First-principles data

compound, space group, system, method, result, experiment
Mo3 Ni2 O8, P6₃mc, -, RPBE, lattice parameter a 5.812 Å; c-axis length 10.121 Å, "a = 5.757, c = 9.88 Å (300 K, powder diffraction)"
Cu1 Hg1 O6 Se2, P2₁/c, -, HSE06, calculated minimum vertical gap between the valence and conduction bands 3.86 eV, -
Ba1 O6 Sr1 Ti2, Fm3̄m, structure relaxed at the r²SCAN level, CAM-B3LYP, calculated band gap 6.34 eV, "Ba0.5Sr0.5TiO3 (alloy, Pm-3m): optical gap = 3.96 eV (film)"
D023 ZrAl3, I4/mmm, -, vdW-DF2, atomic volume 18.1 Å³/atom, volume = 17.34 Å³/atom (diffraction)
Cr3Si-type Mo₃Si, -, -, r²SCAN, lattice parameter a 4.885 Å, a = 4.889 Å (β-W type)
spinel CdCr₂S₄, -, -, RPBE, static ε_r 13.2, "static permittivity = 9.66 (spinel, 79 K)"
Tl4Nb2S11, P-1, on the r2SCAN+rVV10 structure, "G0W0@r2SCAN, plus r2SCAN's shift by spin-orbit coupling", calculated band gap 2.05 eV, -
Ba4 Cl2 Ge3 S9, P6₃, -, revPBE+D3, heat of formation -1.49 eV atom⁻¹, -